Calculated properties

[DFT-r2SCAN] Pt2Si2Th (No. 129): bulk modulus = 181 GPa
[DFT-r2SCAN] RbTh2(PO4)3 (R-3c): ρ = 4.31 g/cm³, energy relative to competing phases = 47 meV/atom, energy of cohesion = 6.25 eV per atom [experiment: RbTh2(PO4)3 (monoclinic, Cc): density = 5.804 g/cm³ (X-ray diffraction)]
[DFT-r2SCAN] Al4LiPt2 (No. 166): formation enthalpy = -0.94 eV per atom
[PBEsol, quasi-harmonic to first order] ordered Ba0.5Sr0.5 (No. 221): direction-averaged linear CTE at room temperature from PBEsol = 23.3 ppm/K, average Grüneisen parameter at room temperature (PBEsol) = 0.95, PBEsol thermal pressure coefficient at room temperature = 0.73 MPa/K
[r²SCAN+rVV10] LuHBr (P4/nmm): lowest plasma energy Ep over electric-field directions = 1.27 eV, flat-surface solar absorptance = 68 %, LSPR quality factor −ε′/ε″ (λ = 633 nm) = 0.00, reflectivity at 633 nm = 26 %, light transmittance τv for a 10-nm-thick layer = 51 %
[r²SCAN+rVV10] radium diiodide (No. 225): ρ = 5.35 g/cm³, energy of cohesion = 3.56 eV per atom [experiment: RaI2 (BaI2 type, orthorhombic, Pnma): density = 5.83 g/cm³ (X-ray diffraction)]
[DFT-PBE] CrB-type CaSi (Cmcm): average volume per atom = 23.8 A^3/atom [experiment: volume = 24.22 Å³/atom (diffraction)]
[r²SCAN, of the electrons alone] CCl2Lu2 (No. 166): birefringence Δn = 0.787, n = 2.523
[the learned potential PET-MAD, at its own relaxed structure and not DFT's] ordered K0.5Li0.5O (No. 194): volume V after geometry optimisation with a machine-learned force field = 12.65 A^3/atom, formation energy from a machine learning potential at its own optimized geometries = -1.334 eV per atom, energy relative to competing phases from a machine-learning potential at its own optimized geometries = 47 meV/atom
[Boltzmann equation in PET-MAD, on a structure that the potential relaxed and DFT didn't] Ga2N4TiZn (No. 121), temperature: 300: mean phonon thermal conductivity κph at room temperature from the Peierls-Boltzmann equation with a learned interatomic potential = 67.69 W m⁻¹ K⁻¹, largest principal value of the lattice thermal conductivity tensor at room temperature (machine learning interatomic potential, phonon BTE) = 68.30 W m⁻¹ K⁻¹, MLIP-BTE phonon thermal conductivity at room temperature, minimised over all directions = 66.48 W m⁻¹ K⁻¹, max-to-min anisotropy ratio of the phonon thermal conductivity at room temperature from BTE calculations with a machine-learned force field = 1.03, isotopically pure mean κL at room temperature (MLIP, BTE) = 72.99 W m⁻¹ K⁻¹, mean ratio of phonon linewidth to phonon frequency at room temperature from the Boltzmann equation with MLIP force constants = 0.5 %
[r²SCAN+rVV10] AuLiNa2Te2 (No. 72): ρ = 4.95 g/cm³, energy relative to competing phases = 44 meV/atom, energy of cohesion = 2.95 eV per atom
[r²SCAN+rVV10] GeI2La2 (No. 164): formation enthalpy = -1.49 eV per atom
[r²SCAN+rVV10] BaO8P2Zr (No. 164): frequency of the lowest-lying optic mode at the zone centre = -72 cm-1, max. Gamma-point phonon frequency (incl. LO/TO splitting) = 1213 cm-1
[r²SCAN+U] ilmenite-type MnGeO3 (R-3): wavenumber of the softest optical mode at Γ across the two spin configurations = 160 cm-1, spin-phonon frequency shift Δω at Γ = 16 cm-1
[DFT-PBEsol] O7Rb2Ti3 (No. 166): ρ = 3.52 g/cm³
[DFT-r2SCAN] AsCoO4 (No. 65): formation enthalpy = -1.26 eV per atom